CeB2C2 (P4/mbm): calculated and measured properties

Lattice constant c: calculated: PBE 3.768 Å | lab: 3.852 Å (polycrystal, powder X-ray diffraction); 3.844 Å (diffraction)
Volume: calculated: PET-OMat-S (machine-learned potential) 10.84 Å³/atom; r²SCAN+rVV10 10.9 Å³/atom; PBEsol 10.52 Å³/atom; r2SCAN 11 Å³/atom; PBE 10.89 Å³/atom; SevenNet-0 (machine-learned potential) 10.81 Å³/atom | lab: 11.19 Å³/atom (diffraction); 11.22 Å³/atom (diffraction)
Lattice constant a: calculated: PBE 5.376 Å | lab: 5.395 Å (tetragonal, 300 K, neutron powder diffraction); 5.396 Å (diffraction)